{"formula": "Hf2ZrN4", "sg": "Cmcm, No. 63", "case": "neutral antisite hafnium on the zirconium sublattice (HfZr), 42-atom supercell", "xc": "AM05", "theoretical gap between filled and empty levels [eV]": 0.000}
{"formula": "LaAuSi", "sg": "P6_3/mmc, No. 194", "xc": "DFT-PBEsol", "density of states within about 0.4 eV of the Fermi level [states/eV per atom]": 0.584}
{"formula": "palladium phosphide sulfide (PdPS)", "sg": "P2_13, No. 198", "case": "(001) slab, 8.7 Å thin film", "xc": "rMS-RPBEl", "density of states within about 0.2 eV of the Fermi level [states/eV per atom]": 0.402}
{"formula": "TaWN2", "sg": "P3m1", "case": "(11-20) surface, 7.5 Å film", "xc": "DFT (r2SCAN)", "mean distance to the nearest neighbour [Å]": 1.970, "distance between the film's outermost nuclei [Å]": 6.918, "shortest distance between two atoms [Å]": 1.895}
{"formula": "BaPd2Al", "sg": "Pmmn, No. 59", "xc": "PET-MAD-S 1.6 (machine-learned potential)", "formation energy [eV per atom]": -0.77}
{"formula": "Hg2Zn2SeTe3", "sg": "Pm", "case": "neutral Hg vacancy (site 4 of 4), 32-atom cell", "xc": "DFT (r2SCAN)", "mean outward shift of the defect site's first shell of neighbours [Å]": -0.250, "largest shift of a host atom [Å]": 0.381}
{"formula": "TiV3C2P2(11-20) slab", "sg": "P3m1, No. 156", "case": "6.1 Å thin film", "xc": "DFT (LDA)", "remark": "doubtful: it includes the strain energy of another functional's geometry", "surface energy [J/m²]": 3.04}
{"formula": "TiTaMoAl", "sg": "P4mm", "case": "Nb substituting for Ta, 1 in 8", "xc": "DFT-PBEsol", "substitution energy [eV]": -0.02}
{"formula": "LuLi4Ag", "sg": "P6/mmm, No. 191", "xc": "DFT (r2SCAN)", "volume [Å³ per atom]": 19.3}
{"formula": "Cd6SSe4Te", "sg": "C2", "case": "(100) surface, 6.5 Å film", "xc": "r²SCAN+SOC", "remark": "doubtful: it includes the strain energy of another functional's geometry", "surface energy [J/m²]": 0.38}
{"formula": "cubic Laves phase NbCo2", "experiment": "a = 6.777 Å (MgCu2 type)", "xc": "DFT (r2SCAN)", "lattice constant a [Å]": 6.674}
{"formula": "ordered AgSn0.5Si0.5Te2", "sg": "Fmm2, No. 42", "case": "neutral tellurium vacancy (VTe) (site 1 of 2), 32-atom supercell", "xc": "hybrid DFT (HSE06)", "theoretical widest gap near the Fermi level [eV]": 0.840, "theoretical gap between filled and empty levels [eV]": 0.840}
{"formula": "L12 PtNi3", "xc": "DFT-PBEsol", "remark": "doubtful: the average over energy may be far from the value at the Fermi level itself, and can even change the other way", "spin polarisation near the Fermi level [%]": -50.38}
{"formula": "B2 MoW", "sg": "Pm-3m", "case": "Pb substituting for Mo, 12.5% Pb", "xc": "MS0", "density of states within about 0.4 eV of the Fermi level [states/eV per atom]": 0.510}
{"formula": "Ti3IrRhIn3", "sg": "P-6, No. 174", "case": "neutral titanium vacancy (VTi), 24-atom host supercell, chemical potentials taken from the elemental phases", "xc": "hybrid DFT (HSE06)", "remark": "doubtful: it includes the strain energy of another functional's geometry", "formation energy [eV]": 2.83}
{"formula": "Ni2H", "sg": "P-3m1, No. 164", "xc": "r²SCAN+rVV10", "theoretical band gap [eV]": 0.00}
{"formula": "MgSbSe2I(010) slab", "sg": "C2/m, No. 12", "case": "8.1 Å thin film", "xc": "EV93", "electron affinity [eV]": 3.55}
{"formula": "RhSb3Se6S2", "sg": "C2/m, No. 12", "xc": "rMS-RPBEl", "remark": "doubtful: it includes the strain energy of another functional's geometry", "formation energy [eV per atom]": -0.14}
{"formula": "Ba2Ga3Si", "sg": "Fmmm, No. 69", "case": "neutral antisite gallium on the silicon sublattice (GaSi), 24-atom supercell", "xc": "vdW-DF", "density of states within about 0.4 eV of the Fermi level [states/eV per atom]": 0.505}
{"formula": "SrZnO2", "sg": "R-3m", "xc": "MACE-MPA-0+D3(BJ) (machine-learned potential)", "shear modulus (Hill average) [GPa]": 10.02, "Young's modulus (Hill average) [GPa]": 28.57, "elastic constant C11 [GPa]": 82.04, "elastic constant C12 [GPa]": 38.21, "elastic constant C13 [GPa]": 47.55, "elastic constant C33 [GPa]": 180.7}
{"formula": "Rh2In9(001) slab", "sg": "P2_1/c, No. 14", "case": "9.7 Å thin film", "xc": "DFT (r2SCAN)", "density of states within about 0.2 eV of the Fermi level [states/eV per atom]": 0.422}
{"formula": "Sn3Te4", "sg": "R-3m, No. 166", "case": "neutral neon interstitial (Ne_i), 28-atom supercell", "xc": "rVV10", "remark": "doubtful", "density of states within about 0.4 eV of the Fermi level [states/eV per atom]": 0.552}
{"formula": "ZrNiSi", "sg": "Imm2, No. 44", "xc": "DFT-PBEsol", "formation energy [eV per atom]": -0.94}
{"formula": "Y3ScAg2(110) slab", "sg": "P4/mmm, No. 123", "case": "7.5 Å thin film", "xc": "DFT (r2SCAN)", "surface energy [J/m²]": 1.05}
{"formula": "orthorhombic AgCNS", "sg": "Pnnm", "case": "Ti substituting for Ag, 1 in 8", "experiment": "AgCNS (C2/c): band gap = 3.4 eV (powder, nanostructure, diffuse reflectance)", "xc": "hybrid DFT (HSE06)", "remark": "doubtful", "theoretical widest gap near the Fermi level [eV]": 1.546}
{"formula": "Sc8C5", "sg": "C2/m", "case": "neutral Sc vacancy (site 3 of 3), 26-atom cell", "xc": "OFR2", "density of states within about 0.4 eV of the Fermi level [states/eV per atom]": 0.415}
{"formula": "double perovskite Sr2ScSbO6(010) slab", "sg": "P2_1/c, No. 14", "case": "8.5 Å thin film", "xc": "HSE12s", "ionization energy [eV]": 7.19}
{"formula": "SnHfSe3", "sg": "P21/m", "case": "sheet, 1 layer", "xc": "TASK", "theoretical band gap [eV]": 0.75}
{"formula": "Ba4PBiO", "sg": "I4mm, No. 107", "case": "antimony-on-bismuth substitution (SbBi), 1 out of 5", "xc": "DFT (r2SCAN)", "substitution energy [eV]": -0.30}
{"formula": "Au4Cu3(100) slab", "sg": "I4/mmm, No. 139", "case": "5.8 Å thin film", "xc": "r²SCAN+SOC", "remark": "doubtful", "density of states within about 0.2 eV of the Fermi level [states/eV per atom]": 0.247}
{"formula": "CaMnFeSi2", "sg": "I-4m2, No. 119", "case": "aluminum-on-iron substitution (AlFe), 1 out of 5", "xc": "DFT (r2SCAN)", "density of states within about 0.4 eV of the Fermi level [states/eV per atom]": 0.521, "spin polarisation near the Fermi level [%]": -4.49, "net spin moment of the cell [μB]": 21.59, "largest spin moment on one atom [μB]": 3.147}
{"formula": "CaZnAl(100) slab", "sg": "Imm2, No. 44", "case": "6.8 Å thin film", "xc": "BLYP", "work function [eV]": 2.60}